Computed values

formula	space group	case	experiment	theory	remark	result
tetragonal Ni9PtRuMn	No. 99	-	-	DFT (PBEsol)	-	E_form 0.00 eV/atom
hexagonal GaHgSSe	No. 187	-	-	HSE06 hybrid DFT	-	calculated minimum direct energy gap 0.723 eV
B4 MgS	-	-	-	optB88-vdW	-	lowest ω_opt(Γ) (< 0 if imaginary) 94.72 1/cm
tetragonal SnAl2SrO6	No. 121	-	-	r2SCAN meta-GGA	-	m_h* (harmonic average over directions) 1.266 m0
triclinic TiZnLi2H8	No. 2	10 GPa	-	CHGNet 0.3.0 (machine-learned potential)	-	mean atomic volume 6.6 A^3/atom
demicheleite-(Br) (BiSBr)	Pnma	+1.2% uniaxial strain along [010]	-	r2SCAN+D3(BJ)	-	longest S bond length in the first coordination shell 2.734 Å; mean transverse normal strain -0.439 %
RbGeBr2I	P4/mmm	-	-	DFT (PBE)	without LO-TO splitting	highest optical phonon frequency at Γ 70 1/cm
tetragonal ReMoS6	No. 83	2 GPa	-	DFT (PBE)	-	mean atomic volume 20.4 A^3/atom
trigonal NiFe2	No. 164	(0001) biaxial strain, ε = -1.2%	-	EAM (force field)	-	mean atomic volume 10.8 A^3/atom
cubic SnPbMo6	No. 200	-	-	PET-OMAD-S (machine-learned potential)	-	K_0 220 GPa
hexagonal Zn3SeTe2	No. 186	-	-	SevenNet-l3i5 (machine-learned potential)	-	K_0 47 GPa
monoclinic Sc2InN3	No. 12	-	-	PET-MAD-S 1.6 (machine-learned potential)	-	mean atomic volume 13.8 A^3/atom
tetragonal PbTiO3	P4mm	-	volume = 12.68 Å³/atom (298 K, diffraction)	PET-OMat-S+D3(BJ) (machine-learned potential)	-	mean atomic volume 12.9 A^3/atom
NiAs-type MnSe	No. 194	-	MnSe (P63mc): volume = 24.70 Å³/atom (diffraction)	PET-OMat-S (machine-learned potential)	-	mean atomic volume 19.1 A^3/atom
monoclinic Hf3W4Si5	No. 8	-	-	optB88-vdW	-	density of states within about 0.4 eV of the Fermi energy 0.507 states/eV per atom
tetragonal CoBiS3	No. 99	+2% axial strain along [001] at fixed cross-section	-	DFT (PBE)	-	density of states within about 0.2 eV of the Fermi energy 0.773 states/eV per atom
BeLa2Sb2Se	P-6m2	-	-	DFT (PBE)	-	mean atomic volume 36.5 A^3/atom
monoclinic Co3RuN	No. 5	-	-	DFT (PBE)	-	E_form 0.33 eV/atom
InBiS2	P-6m2	at 3 GPa	-	DFT (PBE)	-	mean atomic volume 27.8 A^3/atom
CoF2	P42/mnm	+1.6% biaxial strain in the (001) plane, other dimensions held	unstrained CoF2 (rutile, P42/mnm): ordered moment = 2.57 μB (powder, for Co, neutron diffraction)	HSE03	-	maximum local spin moment 2.792 μB
In8N5Sb3	Pm	-	-	DFT (PBE)	-	calculated density 5.906 g cm⁻³; nearest-neighbor distance averaged over all atoms 2.302 Å; cell length a 8.821 Å; unit-cell edge length b 3.717 Å; cell parameter along the c axis 11.65 Å; β (conventional cell) 94.63 degrees
monoclinic AlYSc2N4	No. 12	-	-	PET-OMat-S (machine-learned potential)	without LO-TO splitting	highest optical phonon frequency at Γ 651 1/cm
monoclinic ZrNbO4	No. 7	-	-	DFT (PBE)	-	density of states within about 0.4 eV of the Fermi energy 0.402 states/eV per atom
tetragonal Bi4As	No. 139	-	-	LAK	-	density of states within about 0.2 eV of the Fermi energy 0.610 states/eV per atom
BiSbSe3	-	sheet, +2.4% biaxial strain in its plane	-	WC	-	calculated minimum direct energy gap 0.691 eV
monoclinic ordered Hf0.5Zr0.5S2	No. 7	-	-	PBE0@PBE	-	calculated minimum direct energy gap 2.691 eV
Ag2CrGeO5	P4/nmm	-	-	PBE+U	-	mean atomic volume 13.6 A^3/atom
Mg3In2GeO8	Cm	on the lattice of Cd3In2GeO8	-	DFT (PBEsol)	-	effective mass of electrons 0.23 m0
rhombohedral Ga4In3Sb2As5	No. 160	-	-	DFT (PBEsol)	-	E_form -0.16 eV/atom
cubic AlMn2Ta	No. 225	-	-	SevenNet-l3i5 (machine-learned potential)	-	lowest ω_opt(Γ) (< 0 if imaginary) 121.1 1/cm
rhombohedral TaSiC2	No. 160	-	-	r2SCAN meta-GGA	-	density of states within about 0.2 eV of the Fermi energy 0.367 states/eV per atom; ⟨v_F⟩ 3.716 10⁵ m/s
ScZnInO4	R3m	-	-	DFT (PBEsol)	-	cell length a 3.395 Å; cell parameter along the c axis 26.38 Å; calculated density 5.471 g cm⁻³; nearest-neighbor distance averaged over all atoms 2.025 Å; minimum first-shell distance around In 2.204 Å; longest In bond length in the first coordination shell 2.231 Å